Calculated properties

SrPb2Se3 (Immm) by PET-OMAD-S (machine-learned potential) → Hill shear modulus 23.09 GPa, modulus of elasticity (Hill average) 59.41 GPa, isotropic Poisson ratio (VRH) 0.286, polycrystalline longitudinal sound velocity 3.309 km s⁻¹, aggregate shear-wave velocity VS 1.811 km s⁻¹, Debye temperature derived from elastic moduli 195.6 K
Sr2PdAl (R3m) by PET-OMat-S (machine-learned potential) → Hill shear modulus 9.57 GPa, modulus of elasticity (Hill average) 26.42 GPa, C11 48.54 GPa, C12 30.58 GPa, C13 28.29 GPa, C33 62.36 GPa
cesium hexafluorobromate(V) (CsBrF6) (No. 166) by r2SCAN → Hill shear modulus 5.92 GPa, modulus of elasticity (Hill average) 15.56 GPa, C11 23.95 GPa, C12 8.64 GPa, C13 9.67 GPa
intermetallic Fe2Ni (No. 71) by MACE-MPA-0 (machine-learned potential) → Hill shear modulus 59.17 GPa, modulus of elasticity (Hill average) 156.3 GPa, isotropic Poisson ratio (VRH) 0.321, polycrystalline longitudinal sound velocity 5.232 km s⁻¹, aggregate shear-wave velocity VS 2.688 km s⁻¹, Debye temperature derived from elastic moduli 396.9 K [measured: Fe2Ni (alloy, Fm-3m): Debye temperature = 372.7 K (from elastic constants, from ultrasonic elastic constants at 298 K)]